{"formula": "rock-salt YbS", "xc": "PBE", "remark": "without LO-TO splitting", "highest phonon wavenumber at q = 0 (without LO–TO splitting) [1/cm]": 187, "experiment": "zone-centre TO phonon = 195 cm⁻¹ (300 K)"}
{"formula": "orthorhombic lead zirconium oxide (PbZrO3)", "sg": "Amm2", "case": "uniaxial strain ∥ [010]: +0.75%", "xc": "PBEsol", "remark": "without LO-TO splitting", "highest phonon wavenumber at q = 0 (without LO–TO splitting) [1/cm]": 549}
{"formula": "orthorhombic ordered WS1.5Te0.5", "sg": "Pmc2_1", "case": "uniaxial strain ∥ [100]: -2.4%", "xc": "PBE+D3(BJ)", "remark": "without LO-TO splitting", "highest phonon wavenumber at q = 0 (without LO–TO splitting) [1/cm]": 416}
{"formula": "monoclinic HfGeSiSe6", "sg": "P2", "xc": "MACE-MPA-0 (machine-learned potential)", "remark": "without LO-TO splitting", "highest phonon wavenumber at q = 0 (without LO–TO splitting) [1/cm]": 395}
{"formula": "B6AsSb5", "sg": "P3m1", "xc": "SevenNet-0 (machine-learned potential)", "remark": "without LO-TO splitting", "highest phonon wavenumber at q = 0 (without LO–TO splitting) [1/cm]": 585}
{"formula": "MoS2", "case": "sheet, +3% uniaxial strain along a shortest lattice vector", "xc": "non-SCC DFTB+LJ (tight binding)", "remark": "without LO-TO splitting", "highest phonon wavenumber at q = 0 (without LO–TO splitting) [1/cm]": 717}
{"formula": "orthorhombic TaOS", "sg": "Cmmm", "xc": "SevenNet-0 (machine-learned potential)", "remark": "without LO-TO splitting", "highest phonon wavenumber at q = 0 (without LO–TO splitting) [1/cm]": 559}
{"formula": "BiSbSe3", "sg": "R3m", "xc": "PBE+D4", "remark": "without LO-TO splitting", "highest phonon wavenumber at q = 0 (without LO–TO splitting) [1/cm]": 196}
{"formula": "monoclinic tantalum tungsten chromium carbide (Ta2W3CrC6)", "sg": "Cm", "xc": "PET-OMat-S (machine-learned potential)", "remark": "without LO-TO splitting", "highest phonon wavenumber at q = 0 (without LO–TO splitting) [1/cm]": 667}
{"formula": "rhombohedral ordered Ge0.5Si2.5N4", "sg": "R-3m", "xc": "PBEsol", "remark": "without LO-TO splitting", "highest phonon wavenumber at q = 0 (without LO–TO splitting) [1/cm]": 927}
{"formula": "CuPt-ordered GaP0.5As0.5", "xc": "PBEsol", "remark": "without LO-TO splitting", "highest phonon wavenumber at q = 0 (without LO–TO splitting) [1/cm]": 350}
{"formula": "tetragonal lanthanum scandium iron oxide (La2ScFeO6)", "sg": "P4/mmm", "xc": "PET-OMat-S (machine-learned potential)", "remark": "without LO-TO splitting", "highest phonon wavenumber at q = 0 (without LO–TO splitting) [1/cm]": 692}
{"formula": "tetragonal barium telluride (BaTe2)", "sg": "I4/mcm", "case": "(001) in-plane biaxial strain of +2%, no out-of-plane cell relaxation", "xc": "PBEsol", "remark": "without LO-TO splitting", "highest phonon wavenumber at q = 0 (without LO–TO splitting) [1/cm]": 169}
{"formula": "cubic CdAu2Sn intermetallic", "sg": "F-43m", "xc": "PET-OMat-S (machine-learned potential)", "remark": "without LO-TO splitting", "highest phonon wavenumber at q = 0 (without LO–TO splitting) [1/cm]": 103}
{"formula": "orthorhombic Cd3SSeTe", "sg": "Imm2", "xc": "Stillinger-Weber (force field)", "remark": "without LO-TO splitting", "highest phonon wavenumber at q = 0 (without LO–TO splitting) [1/cm]": 363}
{"formula": "zinc-blende SiC", "case": "+3% biaxial strain parallel to (001)", "xc": "Tersoff (force field)", "remark": "without LO-TO splitting", "highest phonon wavenumber at q = 0 (without LO–TO splitting) [1/cm]": 956, "experiment": "unstrained SiC (3C (zinc blende), F-43m): highest zone-centre phonon = 797.5 cm⁻¹ (292 K, FTIR reflectance)"}
{"formula": "w-BAs", "xc": "PET-OMAD-S (machine-learned potential)", "remark": "without LO-TO splitting", "highest phonon wavenumber at q = 0 (without LO–TO splitting) [1/cm]": 691, "experiment": "BAs (zinc blende, F-43m): highest zone-centre phonon = 698 cm⁻¹ (single crystal, 294 K, Raman spectroscopy)"}
{"formula": "Sr2PbO4-type Cd2SnO4", "xc": "PBE", "remark": "without LO-TO splitting", "highest phonon wavenumber at q = 0 (without LO–TO splitting) [1/cm]": 567}
{"formula": "MgSn3O4", "sg": "Cm", "case": "+2.4% uniaxial strain along [001]", "xc": "PBE+D3(BJ)", "remark": "without LO-TO splitting", "highest phonon wavenumber at q = 0 (without LO–TO splitting) [1/cm]": 555}
{"formula": "tetragonal ordered Sn0.75Ge0.25", "sg": "P-4m2", "case": "-2.4% biaxial strain parallel to (001)", "xc": "r2SCAN", "remark": "without LO-TO splitting", "highest phonon wavenumber at q = 0 (without LO–TO splitting) [1/cm]": 222}
{"formula": "CoCu", "sg": "P-6m2", "xc": "PBE", "remark": "without LO-TO splitting", "highest phonon wavenumber at q = 0 (without LO–TO splitting) [1/cm]": 256}
{"formula": "marcasite-type RuAs2", "sg": "Pnnm", "case": "uniaxial strain ∥ [010]: +0.5%", "xc": "SevenNet-0 (machine-learned potential)", "remark": "without LO-TO splitting", "highest phonon wavenumber at q = 0 (without LO–TO splitting) [1/cm]": 227}
{"formula": "tetragonal Li2Fe2CS", "sg": "P4mm", "xc": "MACE-MPA-0 (machine-learned potential)", "remark": "without LO-TO splitting", "highest phonon wavenumber at q = 0 (without LO–TO splitting) [1/cm]": 556}
{"formula": "wurtzite ZnSe", "xc": "PBEsol", "remark": "without LO-TO splitting", "highest phonon wavenumber at q = 0 (without LO–TO splitting) [1/cm]": 213, "experiment": "ZnSe (zinc blende, F-43m): highest zone-centre phonon = 205 cm⁻¹ (powder, 300 K, Raman scattering)"}